C7H13Cl2N (P212121): calculated and measured properties

Volume
- calculated, PET-OMAD-S+D3(BJ) (machine-learned potential): 8.838 Å³/atom
- calculated, PBEsol+D3: 8.741 Å³/atom
- calculated, rVV10: 9.131 Å³/atom
- calculated, HSE06+D3(BJ): 9.302 Å³/atom
- calculated, r2SCAN+D3(BJ): 9.181 Å³/atom
- calculated, r2SCAN+D3(BJ)-ATM: 9.303 Å³/atom
- experiment: 9.96 Å³/atom (293 K, diffraction)